We ran PET-MAD-S 1.6 (machine-learned potential) on hexagonal NaSnSb (P6_3mc, No. 186) and found that its bulk modulus is 27 GPa.
When MoSeTe (P-6m2) is calculated with MACE-MPA-0+D3(BJ) (machine-learned potential), the bulk modulus is 48 GPa.
When LiPdIn2 (Fm-3m) is calculated with PBE, the bulk modulus is 68 GPa.
We ran SevenNet-l3i5 (machine-learned potential) on HfMo2N3 (P-3m1) and found that its bulk modulus is 339 GPa.
When rock-salt InN (Fm-3m) is calculated with WC, the bulk modulus is 180 GPa. In the lab, InN (Fm-3m) shows a bulk modulus of 170 GPa.
We ran SevenNet-l3i5 (machine-learned potential) on orthorhombic Ba3Nb2SnO9 (Cmmm, No. 65) and found that its bulk modulus is 144 GPa.
When tetragonal Hf2GeSiSe2 (P-4m2, No. 115) is calculated with PBEsol, the bulk modulus is 123 GPa.
We ran PBEsol on cubic Sr2GaVO6 (Fm-3m, No. 225) and found that its bulk modulus is 178 GPa.
We ran PET-OMat-S (machine-learned potential) on orthorhombic Al6P5As (C222, No. 21) and found that its bulk modulus is 80 GPa.
When Au (gold) is calculated with PET-OMAD-S (machine-learned potential), the bulk modulus is 161 GPa. In the lab, it shows a bulk modulus of 167 GPa (fcc, 298 K).
When orthorhombic Hf2WVO8 (Cmmm, No. 65) is calculated with PET-OMat-S (machine-learned potential), the bulk modulus is 207 GPa.
We ran PBEsol on monoclinic Sc3BAlN5 (Cm, No. 8) and found that its bulk modulus is 185 GPa.
We ran PET-OMat-S (machine-learned potential) on monoclinic FeMoPPb (Pm, No. 6) and found that its bulk modulus is 90 GPa.
When orthorhombic V2Mo2Ge3Si5 (Amm2, No. 38) is calculated with MACE-MPA-0 (machine-learned potential), the bulk modulus is 193 GPa.
When cubic YPb3 (Pm-3m, No. 221) is calculated with LDA, the bulk modulus is 62 GPa.
When tetragonal CaCu2PbSe4 (I-4, No. 82) is calculated with MACE-MPA-0 (machine-learned potential), the bulk modulus is 42 GPa.